At the DFT (PBEsol) level, H1 I1 K2 (space group P4/mmm) (pressure: 1 GPa) shows a volume of 28.3 Å³/atom.
At the CHGNet 0.3.0 (machine-learned potential) level, wüstite (FeO) (NaCl-type starting structure) shows a volume of 10.6 Å³/atom. In the lab, FeO (Fm-3m) shows a volume of 10.12 Å³/atom (298 K, diffraction).
At the SevenNet-l3i5 (machine-learned potential) level, rock-salt InP (space group Fm-3m) shows a bulk modulus of 75 GPa. As measured, InP (Fm-3m) has a bulk modulus of 130 GPa (6-coordinate, high-pressure phase).
According to DFT (PBEsol), Hf1 O4 Si1 (space group P6₃mc) has a density of 3.240 g/cm³, a mean distance to the nearest neighbour of 1.677 Å, a lattice constant a of 5.815 Å, a lattice constant c of 9.472 Å and a mean distance from the Hf site to its 4 nearest neighbours of 1.931 Å. Experiment gives Hf1 O4 Si1 (hafnon, I41/amd) a density of 6.97 g/cm³ (calculated from X-ray cell, synthetic).
At the MACE-MPA-0 (machine-learned potential) level, Co1 Ge4 Ni1 Pd2 (space group Pm) shows a volume of 15.0 Å³/atom.
According to DFT-LDA, Cs1 F3 Pb1 (space group I4/mcm) has a calculated band gap of 2.94 eV.
According to MACE-MPA-0 (machine-learned potential), Si6 Ta2 Ti1 (space group C222) has a volume of 14.3 Å³/atom.
At the PBE+D3(BJ) level, Au2 Br5 Cl1 Cs2 (space group Fmm2) (remark: doubtful: it includes the strain energy of another functional's geometry) shows a formation energy of -1.16 eV/atom.